Simulation summary

Ti3Nb3Al2C4 (P3m1) was studied in PET-OMAD-S (machine-learned potential), where its Hill-averaged shear modulus G_H equals 112.8 GPa, its aggregate Young's modulus Y (VRH) equals 275.0 GPa, its C11 equals 309.5 GPa, its C12 equals 86.84 GPa, its C13 equals 99.82 GPa and its C33 equals 279.8 GPa.
Sc3In2AlN6 (P2/m) was studied in PET-OMat-S+D3(BJ) (machine-learned potential), where its Hill-averaged shear modulus G_H equals 133.2 GPa, its aggregate Young's modulus Y (VRH) equals 325.1 GPa, its highest zone-center phonon frequency of the computed cell equals 646.0 cm^-1, its alloy formation enthalpy from the P2/m parent compounds Sc5AlN6 and In5AlN6 equals 36.10 meV per atom, its Poisson's ratio from the Hill-averaged bulk and shear moduli equals 0.221 and its longitudinal sound velocity v_l (polycrystalline) equals 7.967 km s⁻¹.
SnSi3S4Se4 (P1) was studied in MACE-MPA-0 (machine-learned potential), where its Hill-averaged shear modulus G_H equals 13.44 GPa, its aggregate Young's modulus Y (VRH) equals 33.02 GPa, its highest zone-center phonon frequency of the computed cell equals 475.2 cm^-1 and its alloy formation enthalpy from the P1 parent compounds SiSSe and SnSSe equals -11.44 meV per atom.
ZrTiLi2 (Imma) was studied in PET-OMat-S (machine-learned potential), where its Hill-averaged shear modulus G_H equals 16.10 GPa, its aggregate Young's modulus Y (VRH) equals 40.89 GPa, its highest zone-center phonon frequency of the computed cell equals 350.4 cm^-1, its alloy formation enthalpy from the P4/nmm parent compounds ZrLi and TiLi equals 11.93 meV per atom, its Poisson's ratio from the Hill-averaged bulk and shear moduli equals 0.270 and its longitudinal sound velocity v_l (polycrystalline) equals 4.040 km s⁻¹.
Within GFN1-xTB (tight binding), In2AlGaN4 (Pm) is found to have a Hill-averaged shear modulus G_H of 36.49 GPa, an aggregate Young's modulus Y (VRH) of 95.77 GPa, a Poisson's ratio from the Hill-averaged bulk and shear moduli of 0.312, a Vickers hardness H_V from an empirical formula of 5.511 GPa, a longitudinal sound velocity v_l (polycrystalline) of 4.988 km s⁻¹ and a transverse wave speed c_T in a polycrystalline solid of 2.607 km s⁻¹.
indium antimonide (InSb) (P4/mmm) was studied in PET-OMAD-S (machine-learned potential), where its Hill-averaged shear modulus G_H equals 9.80 GPa, its aggregate Young's modulus Y (VRH) equals 27.59 GPa, its Poisson's ratio from the Hill-averaged bulk and shear moduli equals 0.408, its longitudinal sound velocity v_l (polycrystalline) equals 2.904 km s⁻¹, its transverse wave speed c_T in a polycrystalline solid equals 1.142 km s⁻¹ and its Debye characteristic temperature from elastic data equals 129.8 K. Measurements on InSb (F-43m) find a shear modulus of 22.1 GPa (isotropic average of measured elastic constants), a Poisson's ratio of 0.298 (isotropic average of measured elastic constants), a longitudinal speed of sound of 3.59 km/s (293 K), a transverse speed of sound of 1.91 km/s (293 K) and a Debye temperature of 203 K (referred to 0 K). Measurements on InSb (zincblende, F-43m) find a Young's modulus of 61.9 GPa (isotropic polycrystal average).
ordered Ta0.5Nb0.5Cl4 (C2) was studied in LDA, where its Hill-averaged shear modulus G_H equals 13.19 GPa, its aggregate Young's modulus Y (VRH) equals 33.64 GPa and its highest zone-center phonon frequency of the computed cell equals 397.9 cm^-1.
Mn2NiAg (P4/mmm) was studied in MACE-MPA-0 (machine-learned potential), where its Hill-averaged shear modulus G_H equals 46.72 GPa, its aggregate Young's modulus Y (VRH) equals 123.3 GPa, its C11 equals 169.7 GPa, its C12 equals 63.83 GPa, its C13 equals 105.8 GPa and its C33 equals 134.8 GPa.
Within SevenNet-l3i5+D3(BJ) (machine-learned potential), BaSr3F4Cl4 (I4mm) is found to have a Hill-averaged shear modulus G_H of 22.18 GPa, an aggregate Young's modulus Y (VRH) of 57.94 GPa, a highest zone-center phonon frequency of the computed cell of 326.0 cm^-1, an alloy formation enthalpy from the P4/nmm parent compounds BaFCl and SrFCl of 10.88 meV per atom, a Poisson's ratio from the Hill-averaged bulk and shear moduli of 0.306 and a longitudinal sound velocity v_l (polycrystalline) of 4.390 km s⁻¹.
SnSi2CGe2 (I-4m2) was studied in PET-OMAD-S (machine-learned potential), where its Hill-averaged shear modulus G_H equals 31.16 GPa, its aggregate Young's modulus Y (VRH) equals 83.83 GPa, its C11 equals 117.2 GPa, its C12 equals 77.26 GPa, its C13 equals 73.45 GPa and its C33 equals 128.7 GPa.
Within PET-OMat-S (machine-learned potential), MnCdV2O7 (C2) is found to have a Hill-averaged shear modulus G_H of 25.41 GPa, an aggregate Young's modulus Y (VRH) of 69.17 GPa, a highest zone-center phonon frequency of the computed cell of 875.7 cm^-1, an alloy formation enthalpy from the C2/m parent compounds Mn2V2O7 and Cd2V2O7 of -0.354 meV per atom, a Poisson's ratio from the Hill-averaged bulk and shear moduli of 0.361 and a longitudinal sound velocity v_l (polycrystalline) of 5.363 km s⁻¹.
Ba2SrSn3O9 (P-3m1) was studied in rigid-ion Morse (force field), where its Hill-averaged shear modulus G_H equals 91.87 GPa, its aggregate Young's modulus Y (VRH) equals 229.9 GPa, its highest zone-center phonon frequency of the computed cell equals 808.4 cm^-1, its alloy formation enthalpy from the Pm-3m parent compounds BaSnO3 and SrSnO3 equals 1.451 meV per atom, its Poisson's ratio from the Hill-averaged bulk and shear moduli equals 0.252 and its longitudinal sound velocity v_l (polycrystalline) equals 6.336 km s⁻¹.
CoNiGeSi (Pmc21) was studied in PET-OMat-S (machine-learned potential), where its Hill-averaged shear modulus G_H equals 69.47 GPa and its aggregate Young's modulus Y (VRH) equals 182.2 GPa.
Within rigid-ion Morse (force field), ZnSnO3 (R32) is found to have a Hill-averaged shear modulus G_H of 75.76 GPa, an aggregate Young's modulus Y (VRH) of 196.3 GPa, a C11 of 269.1 GPa, a C12 of 112.9 GPa, a C13 of 97.94 GPa and a C33 of 286.0 GPa.
ordered Sn0.5Ge0.25Si0.25 (P-4m2) was studied in PET-MAD-S 1.6 (machine-learned potential), where its Hill-averaged shear modulus G_H equals 24.39 GPa, its aggregate Young's modulus Y (VRH) equals 63.60 GPa, its C11 equals 91.39 GPa, its C12 equals 28.12 GPa, its C13 equals 43.13 GPa and its C33 equals 74.97 GPa.
Within PBE, Mg3CdO4 (Pm-3m) is found to have a Hill-averaged shear modulus G_H of 84.00 GPa, an aggregate Young's modulus Y (VRH) of 210.8 GPa, an alloy formation enthalpy from the Fm-3m parent compounds CdO and MgO of 133.5 meV per atom, a Poisson's ratio from the Hill-averaged bulk and shear moduli of 0.255, a longitudinal sound velocity v_l (polycrystalline) of 7.351 km s⁻¹ and a transverse wave speed c_T in a polycrystalline solid of 4.216 km s⁻¹.